* GaNiGe [R-3m, #166]: DFT-r2SCAN heat of formation -0.3 eV atom⁻¹
* RhScTe [P63mc, #186]: DFT-r2SCAN density 7.43 g cm⁻³, decomposition energy (negative if stable) 37 meV atom⁻¹, E_coh per atom 5.08 eV atom⁻¹
* ThSrSbS [P4/nmm, #129]: r²SCAN+rVV10 shear modulus 38 GPa, Young's modulus (Y) 96 GPa
* AsI3 [P-3, #147]: r²SCAN+rVV10 mean atomic volume 39 Å^3/atom [measured: AsI3 (R-3): volume 40.19 Å³/atom (diffraction)]
* Ti9CsB12Sb6 [P-31m, #162]: DFT-r2SCAN mean atomic volume 16 Å^3/atom
* Ga2TaTi2C2 [P-3m1, #164]: DFT-r2SCAN net magnetization 0.0 μB per atom
* Ti26Nd4N39 [C2/m, #12]: DFT-r2SCAN mean atomic volume 12 Å^3/atom
* TaAcO4 [Cmc21, #36]: DFT-r2SCAN low-frequency dielectric constant 67
* beta-CrHgO4: r²SCAN+U mean atomic volume 15 Å^3/atom
* Hg10GdLiSe4S8 [Pc, #7]: r²SCAN+rVV10 heat of formation -0.5 eV atom⁻¹
* SnAl2BeAs4 [Pmn21, #31]: r²SCAN+rVV10 mean atomic volume 22 Å^3/atom
* CsScTe4 [P4/nbm]: r²SCAN+rVV10 heat of formation -1.0 eV atom⁻¹
* Cu2GdO4(21-1) surface [C2/c, #15]: DFT-r2SCAN surface energy γ 1.2 J/m^2
* PtCo [P63/mmc, #194]: DFT-r2SCAN maximum local moment m_max 2.25 Bohr magnetons, saturation magnetization 1.07 T, abs((N_↑ − N_↓)/(N_↑ + N_↓)) at EF 54 %, ferromagnetic stabilization energy relative to the lowest competing magnetic order 12.4 meV per magnetic atom [measured: PtCo (CuAuI type, P4/mmm): ordered moment 1.6 μB (for Co, atomically ordered); PtCo (L1_0, P4/mmm): saturation magnetisation 1.01 T]
* hübnerite (WMnO4), (010) facet, slab: large: the study of adsorption in HSE06+D4 (starting from r²SCAN's structures) adsorption energy E_ads of OH calculated using HSE06 with the D4 dispersion correction 0.94 eV
* Na2Si3O7 [Aem2, #39]: DFT-r2SCAN density 2.39 g cm⁻³, E_coh per atom 5.79 eV atom⁻¹
* AlW2B4 [Immm, #71]: DFT-r2SCAN mean atomic volume 9 Å^3/atom
* RhMg6 [Cmcm, #63]: DFT-r2SCAN density 2.92 g cm⁻³, decomposition energy (negative if stable) 39 meV atom⁻¹, E_coh per atom 2.44 eV atom⁻¹, DOS at the Fermi level 0.43 per eV per atom
* InSc3O6 [Pcca, #54]: DFT-HSE06 calculated Eg 4.9 eV
* Nb2Pb2Sr7N6 [C2, #5]: DFT-r2SCAN heat of formation -1.1 eV atom⁻¹
* CoBaGeO [P4/nmm, #129], compare: mixture: PBEsol against the same mixture relaxed again PBEsol decomposition energy ΔE_decomp (compound minus competing-phase mixture) 63 meV atom⁻¹
* Mg3SiTe [P63mc]: r²SCAN+rVV10 mean atomic volume 26 Å^3/atom
* Re2Mo2Ta4O23 [R32, #155]: DFT-HSE06 calculated smallest direct band-gap energy Eg,dir 2.42 eV
* Zr16AsO31(100) surface [P1, #1]: DFT-r2SCAN surface energy γ 1.0 J/m^2
* BaAc7Sb5Te2Se [R3m]: r²SCAN+rVV10 bulk elastic modulus 52 GPa
* ordered K0.5Na0.5GaTi2O6 [P-1, #2]: r²SCAN+rVV10 density 3.86 g cm⁻³, E_coh per atom 5.96 eV atom⁻¹
* YPb2SbO6 [R3, #146]: G₀W₀@r²SCAN (with r²SCAN's spin-orbit coupling added) calculated lowest direct G₀W₀ quasiparticle gap including SOC 4.25 eV, calculated minimum direct gap minus fundamental gap from G0W0 with spin-orbit coupling 0.00 eV
* Au2Pt7Mn3(001) surface [C2221, #20]: DFT-r2SCAN electron work function 5.2 eV
* V3O4 [I41md, #109]: r²SCAN+U density 4.77 g cm⁻³, decomposition energy (negative if stable) -2 meV atom⁻¹
* Ru8Ag8O27 [P-1, #2]: DFT-r2SCAN shear modulus 28 GPa, Young's modulus (Y) 75 GPa
* GdMg3Mo6O15N [P3m1]: r²SCAN+U (remark: the magnetic order is undecided) maximum local moment m_max 6.80 Bohr magnetons, saturation magnetization 0.00 T
* ZnPd7Ca2P3 [I-4m2, #119]: DFT-r2SCAN bulk elastic modulus 129 GPa